Computed values

When ZnSn<sub>2</sub>PbTe<sub>4</sub> (#25) (at 0.5 GPa) is calculated with r2SCAN, the longest distance from Te to its first shell of neighbours is 3.461 Å and the change in volume is -1.634 %.
When TbAgS2 (R-3m) is calculated with PBEsol, the density is 6.786 g/cm³, the mean distance to the nearest neighbour is 2.731 Å, the lattice constant a is 3.993 Å, the lattice constant c is 17.59 Å and the mean distance from the Ag site to its 6 nearest neighbours is 2.735 Å.
We ran N12-SX on rhodium (ε_[111] = +2.4%, uniaxial) and found that its density of states within about 0.2 eV of the Fermi level is 0.772 states/eV per atom and its mean Fermi velocity is 9.000 10⁵ m/s.
When C<sub>40</sub>H<sub>60</sub>N<sub>2</sub>O<sub>6</sub> (#2) (at 2 GPa) is calculated with PET-OMAD-S+D3(BJ) (machine-learned potential), the lowest optical phonon at the zone centre (negative if imaginary) is 55.69 cm⁻¹.
When Hg<sub>3</sub>MgSe<sub>3</sub>Te (#156) (under biaxial strain of +3% in the (11-20) plane) is calculated with PBEsol, the calculated band gap is 0.00 eV.
We ran r2SCAN on Cd<sub>2</sub>AgV (#123) and found that its net moment is 0.00 μB per atom.
We ran rSCAN on Ba3SrGe2O6 (P-3m1) (-2% biaxial strain in the (10-10) plane) (remark: doubtful) and found that its mean electron mass is 1.24 electron masses.
We ran PBEsol on NiCo<sub>4</sub> (#71) and found that its volume is 10.4 Å³ per atom.
We ran LDA on In3CuO (P4/mbm) and found that its energy of formation is -0.18 eV per atom.
Experimentally, unstrained Ag2CO3 (P21/m) has a volume of 12.57 Å³/atom (diffraction). We ran PET-MAD-S 1.6 (machine-learned potential) on monoclinic silver carbonate (ε_[100] = +1.5%, uniaxial) and found that its volume is 12.6 Å³ per atom.
In experiments on Tl2MoNaF6 (Fm-3m), the volume is 16.17 Å³/atom (diffraction). We ran MACE-MPA-0 (machine-learned potential) on Tl<sub>2</sub>MoNaF<sub>6</sub> (#225) and found that its volume is 17.6 Å³ per atom.
We ran PET-OMat-S (machine-learned potential) on Ti<sub>3</sub>TaP<sub>4</sub> (#5) (at 4 GPa) and found that its volume is 15.2 Å³ per atom.
We ran rev-vdW-DF2 on Sn<sub>2</sub>ZrTe<sub>6</sub> (#164) and found that its elastic constant C44 is 8.27 GPa and its Poisson's ratio (Hill average) is 0.302.
We ran LDA on CuUKTe<sub>3</sub> (#63) and found that its density of states within about 0.4 eV of the Fermi level is 1.173 states/eV per atom, its spin polarisation near the Fermi level is 97.95 % and its largest spin moment on one atom is 1.957 μB.
Measurements on unstrained Pd2MnSb (L21) find a saturation moment per atom of 1.1 μB (spontaneous magnetisation at 4.2 or 5 K). We ran PBEsol on Pd<sub>2</sub>MnSb (#225) (constrained to the MnNi<sub>2</sub>Sb lattice) and found that its net moment is 0.94 μB per atom.
When Co<sub>2</sub>Cr<sub>2</sub>VNb<sub>3</sub> (#65) is calculated with r2SCAN, the density is 8.365 g/cm³, the mean distance to the nearest neighbour is 2.538 Å, the lattice constant a is 6.155 Å, the lattice constant b is 11.77 Å and the lattice constant c is 6.043 Å.
We ran SevenNet-l3i5 (machine-learned potential) on HfMo5 (Cmmm) (on the lattice of TiMo5) and found that its shear modulus (Hill average) is 36.52 GPa, its Young's modulus (Hill average) is 105.1 GPa, its Poisson's ratio (Hill average) is 0.439, its longitudinal speed of sound in a polycrystal is 5.407 km/s, its transverse speed of sound in a polycrystal is 1.783 km/s and its elastic Debye temperature is 240.4 K.
When AgNi<sub>4</sub>La (#216) is calculated with HSE06, the density of states within about 0.2 eV of the Fermi level is 0.537 states/eV per atom, the shear modulus (Hill average) is 50.18 GPa, the Young's modulus (Hill average) is 132.9 GPa, the elastic constant C11 is 183.3 GPa, the elastic constant C12 is 97.09 GPa and the elastic constant C44 is 55.55 GPa.
We ran PBEsol on Pd<sub>2</sub>Ta (#71) and found that its transverse speed of sound in a polycrystal is 2.466 km/s and its elastic Debye temperature is 332.0 K.
When Fe2Ga2S5 (P-3m1) is calculated with HSE06 (remark: not the ground state; doubtful: it includes the strain energy of another functional's geometry), the energy of formation is -0.77 eV per atom.
We ran HSE06 on chalcopyrite CuBSe<sub>2</sub> (#122) (under biaxial strain of -4.5% in the (001) plane) and found that its volume is 16.2 Å³ per atom.
When C<sub>6</sub>H<sub>14</sub>P<sub>4</sub>O<sub>4</sub>Te<sub>2</sub> (#2) (under biaxial strain of +1.2% in the (001) plane) is calculated with r²SCAN+D3(BJ), the hole mass (harmonic mean over directions) is 2.331 m_e.
In experiments on MoP (P-6m2), the band gap is 0 eV (a metal, no gap). We ran HSE12s+SOC on molybdenum phosphide (#194) and found that its calculated band gap is 0.00 eV.
When NbTaAs<sub>2</sub> (#44) (under biaxial strain of -2.4% in the (001) plane) is calculated with vdW-DF2, the energy relative to the unstrained cell is 18.00 meV/atom and the mean in-plane stress, positive in tension is -6.454 GPa.